First-principles data

silver indium sulfide [R-3m, rhombohedral]
functional: HSE06
calculated E_g: 0.92 eV
lab value: AgInS2 (chalcopyrite, I-42d): band gap 1.9 eV

Cs1 Li1 Se4 Zn3 [R3m, rhombohedral]
functional: r²SCAN
calculated E_g: 1.68 eV

rhombohedral Sb2Te3 [R-3m]
functional: r2SCAN+D3
calculated E_g: 0.31 eV
lab value: band gap 0.24 eV (rhombohedral tetradymite-type, 300 K, tunnelling spectroscopy)

As1 Br6 Na1 Rb2 [Fm-3m, cubic]
functional: DD-RSH-CAM with spin-orbit coupling
calculated E_g: 4.27 eV

Cu2 O2 Pb1 [C2/c, monoclinic]
functional: DD-r2SCANH with spin-orbit coupling
calculated E_g: 1.53 eV
lab value: band gap 1.7 eV (powder, optical measurement)

La1 S4 Tl1 [P4/nbm, tetragonal]
functional: HSE06
calculated E_g: 2.10 eV

Be3(AsO4)2·2H2O [C2/c]
functional: an optimally tuned hybrid with spin-orbit coupling
calculated E_g: 8.35 eV

Ge1 S2 Sn1 [Pmc2_1, orthorhombic]
functional: GW (G0W0@r2SCAN)
calculated E_g: 1.54 eV

Ag2 Cs1 Nb1 O4 [I-42m, tetragonal]
functional: HSE06
calculated E_g: 2.87 eV

Ag1 Cl6 Cs1 Si1 [P-42_1m, tetragonal]
functional: HSE06
calculated E_g: 3.87 eV

cesium tellurite [P6_3cm, hexagonal]
functional: r2SCANh
calculated E_g: 4.35 eV

Ni3 P4 S2 [P2_1/c, monoclinic]
functional: r²SCAN
calculated E_g: 0.83 eV

CsAu2As [P41212]
functional: HSE06
calculated E_g: 1.90 eV

Ta1 W2 [Cmcm, orthorhombic]
functional: PBE
calculated E_g: 0.00 eV

Cd1 Na2 Sn1 Te4 [I-4, tetragonal]
functional: HSE06
calculated E_g: 1.92 eV

O12 S3 Tc1 V1 [R3, rhombohedral]
functional: r²SCAN
calculated E_g: 0.00 eV

Ca7 O18 Sb2 Zr3 [P1, triclinic]
functional: HSE06
calculated E_g: 5.22 eV

Cd1 O24 Sr3 Ta8 [P-31m, trigonal]
functional: HSE06
calculated E_g: 5.59 eV

Cd1 Se2 Zn1 [P-4m2, tetragonal]
functional: HSE06
calculated E_g: 1.80 eV
lab value: Cd1 Se2 Zn1 (alloy, F-43m): band gap 2.1 eV (experimental value quoted from Adachi's 2009 compilation)

cesium orthoborate [Cmcm, orthorhombic]
functional: PBE
calculated E_g: 1.48 eV

Cd1 Co1 Cs2 O4 [I-4, tetragonal]
functional: r²SCAN
calculated E_g: 1.27 eV

F2 Mg5 O4 [P-3m1, trigonal], start: r²SCAN
functional: GW (G0W0@r2SCAN)
calculated E_g: 8.30 eV

KNa2VO4 [I-42m], start: r²SCAN
functional: GW (G0W0@r2SCAN)
calculated E_g: 6.87 eV

Cr1 Mn1 Rb1 Se2 [I-4m2, tetragonal]
functional: HSE06
calculated E_g: 1.01 eV

Bi6 K1 Pr1 [Fm-3m, cubic]
functional: r²SCAN
remark: 4f levels left out
calculated E_g: 0.00 eV

rock salt silver bromide
functional: DD-r2SCANH with spin-orbit coupling
calculated E_g: 2.60 eV
lab value: band gap 2.7 eV (indirect)

Ga1 In1 Sc2 [Fm-3m, cubic]
functional: r²SCAN
calculated E_g: 0.00 eV

ThIrGe [Pnma]
functional: r²SCAN
calculated E_g: 0.00 eV

monoclinic copper germanium sulfide
functional: r2SCAN+rVV10
calculated E_g: 0.46 eV
lab value: band gap 1.59 eV (exciton photoluminescence)

K2 Po2 Zn1 [Ibam, orthorhombic]
functional: HSE06
calculated E_g: 2.04 eV

Ca3 Cr1 S4 [Cmce, orthorhombic]
functional: r2SCAN+rVV10
calculated E_g: 1.31 eV

Bi2 O6 Sr1 [P-31m, trigonal]
functional: HSE06
calculated E_g: 2.77 eV
lab value: band gap 1.93 eV (PbSb2O6 type)